Simulation summary

Task: estimate the PET-OMAD-S (machine-learned potential) result for Re on the vanadium site (Re_V) in CV2 (space group P-3m1) (1 in 18).
Answer: energy of substitution 0.62 eV

Q: What does r²SCAN give for In2Al5Sb7 (space group I-4m2)?
A: The calculated widest DOS gap near the Fermi level E_F is 1.331 eV and the calculated E_LUMO − E_HOMO is 1.331 eV.

Task: estimate the HSE result for a neutral vacant In site (Va_In) (next to 1 In and 3 Te) in InGaSTe (space group Pm) (32-atom cell, from the pure elements) (remark: doubtful: it includes the strain energy of another functional's geometry).
Answer: E_form 2.63 eV

Task: estimate the r2SCAN+rVV10 result for Zr2Ni2Ag (space group P4/mbm).
Answer: electronic density of states near the Fermi level (within about 0.4 eV) 0.709 states/eV per atom

Task: estimate the HSE result for the (101) surface of PdCo2Ge2 (space group P4/mbm) (8.8 Å film).
Answer: total magnetic moment per atom 0.60 μB per atom

Q: What does optPBE-vdW give for a neutral vacant I site (Va_I) in a sheet of Mg2MnI6 (36-atom cell)?
A: The total spin magnetic moment of the cell is 19 Bohr magnetons and the maximum spin magnetic moment on a single atom is 4.217 Bohr magnetons.

Q: What does r2SCAN+SOC give for HfZrTaS6 (space group P312)?
A: The calculated band gap is 0.00 eV.

Task: estimate the r²SCAN result for Sc substituting for Y (17-fold site) in YSi3 (space group I4/mmm) (1 in 8).
Answer: electronic density of states near the Fermi level (within about 0.4 eV) 0.346 states/eV per atom

Q: What does PET-OMAD-S (machine-learned potential) give for CsIBr (space group Cm)?
A: The Hill shear modulus is 3.07 GPa, the VRH Young's modulus is 8.22 GPa, the largest normal-mode wavenumber at the simulation cell's Brillouin-zone center is 187.0 cm^-1, the energy relative to the composition-weighted average of CsBr2 and CsI2 in their C2/m forms is -4.909 meV per atom, the Voigt-Reuss-Hill Poisson ratio ν_VRH is 0.340 and the aggregate compressional wave velocity V_P is 1.821 km/s.

Q: What does GGA-PBEsol give for the (100) BaMgSnAs2 surface (space group Cmc2_1) (9.1 Å film)?
A: The surface energy σ is 0.63 J/m^2.

Q: What does r²SCAN give for Fr2Pd3Te4 (space group Fmmm) (remark: doubtful)?
A: The hole effective mass (harmonic mean over directions) is 0.774 m_e.

Task: estimate the GGA-PBEsol result for a neutral Mg antisite on the Cd site (Mg_Cd) (site 2 of 2) in Mg2CdZnO4 (space group Pm) (32-atom cell, from the pure elements).
Answer: E_form -3.41 eV

Q: What does r2SCAN+D3(BJ) give for I on the Te site (I_Te) (next to 1 Sn, 1 Ti and 1 Zr) in Zr2TiSnTe8 (space group P2/m) (1 in 16)?
A: The electronic density of states near the Fermi level (within about 0.4 eV) is 0.352 states/eV per atom.

Task: estimate the r2SCAN+D3(BJ) result for N on the O site (N_O) (site 1 of 2) in La3YO6 (space group R-3) (1 in 24).
Answer: total spin magnetic moment of the cell 1 Bohr magnetons and maximum spin magnetic moment on a single atom 0.749 Bohr magnetons

Q: What does r²SCAN give for ScInCS (space group P2/m)?
A: The electronic density of states near the Fermi level (within about 0.4 eV) is 0.162 states/eV per atom and the energy relative to the composition-weighted average of Sc2CS and In2CS in their R-3m forms is 25.13 meV per atom.

Q: What does PET-MAD-S 1.6 (machine-learned potential) give for the (10-10) surface of Pt3Cu (space group R-3m) (3.9 Å film)?
A: The surface energy σ is 1.98 J/m^2.

As measured, CeCoGe3 (I4mm) has a volume of 18.34 Å³/atom (diffraction).
Task: estimate the GGA-PBEsol result for CeCoGe3 (space group I4mm).
Answer: atomic volume 17.4 Å³/atom

Task: estimate the DFT-LDA result for RhCo3 (space group R-3m).
Answer: electronic density of states near the Fermi level (within about 0.4 eV) 1.426 states/eV per atom, spin polarisation in the vicinity of the Fermi level -26.30 % and maximum spin magnetic moment on a single atom 1.651 Bohr magnetons

Q: What does GGA-PBEsol give for the (110) CoNiZnGe surface (space group F-43m) (6.0 Å film) (remark: doubtful)?
A: The electronic density of states near the Fermi level (within about 0.2 eV) is 0.622 states/eV per atom and the spin polarisation in the vicinity of the Fermi level is 1.90 %.

Task: estimate the vdW-DF-cx result for Ag2Cu3 (space group I4/mmm) (remark: doubtful: it includes the strain energy of another functional's geometry).
Answer: ΔH_f 0.07 eV/atom

Q: What does HSE12 give for Hf on the Nb site (Hf_Nb) in TaNbC2 (space group P4/nmm) (1 in 8)?
A: The electronic density of states near the Fermi level (within about 0.4 eV) is 0.254 states/eV per atom.

Task: estimate the HSE result for the (10-10) Mg2HfPt3 surface (space group P-3m1) (3.9 Å film) (remark: doubtful).
Answer: electronic density of states near the Fermi level (within about 0.2 eV) 0.177 states/eV per atom

Q: What does r²SCAN give for the (110) V2Ir3Al surface (space group P4/mmm) (7.9 Å film)?
A: The mean nearest-neighbour (NN) spacing is 2.539 angstrom, the vertical distance between the film's topmost and bottommost nuclei is 6.529 angstrom and the shortest interatomic distance is 2.471 angstrom.

Task: estimate the r2SCAN+D4 result for the (11-20) surface of HgZnO2 (space group R-3m) (8.0 Å film).
Answer: surface energy σ 0.68 J/m^2

Task: estimate the r²SCAN result for In3AlP2Sb2 (space group Cmm2).
Answer: m_e* 0.07 m_e

Q: What does SevenNet-0 (machine-learned potential) give for HfNi3Ge2 (space group P6_3/mmc)?
A: The atomic volume is 13.6 Å³/atom.

Q: What does PBEsol+DMFT give for ZrFeNi4 (space group F-43m)?
A: The largest persistent d-electron local moment in the paramagnet is 2.604 Bohr magnetons and the largest instantaneous d-shell moment m_inst is 2.770 Bohr magnetons.

Q: What does GGA-PBEsol give for the (110) surface of In2PSb (space group Amm2) (3.6 Å film)?
A: The work function φ is 4.52 eV.

Q: What does HISS give for the (100) surface of Ti4Mo (space group P21/m) (8.9 Å film)?
A: The calculated band gap is 0.00 eV.

Task: estimate the optB88-vdW result for Cd6NiPtAu4 (space group I4/mmm).
Answer: ΔH_f -0.17 eV/atom

Measurements on bulk RbCaF3 (Pm-3m) find a band gap of 10.9 eV.
Q: What does HISS give for a (100)-oriented surface of rubidium calcium trifluoride (RbCaF3) (space group P4/mbm) (12.5 Å film)?
A: The calculated smallest valence-to-conduction band gap at the same k-point is 8.583 eV.

Task: estimate the r²SCAN result for a sheet of Ge2S3Te.
Answer: mean nearest-neighbour (NN) spacing 2.460 angstrom, separation of the outermost nuclei along the surface normal 3.801 angstrom, lattice constant a 3.454 angstrom, length of lattice vector b 12.37 angstrom and mean Te–neighbor distance (3 nearest neighbors) 2.800 angstrom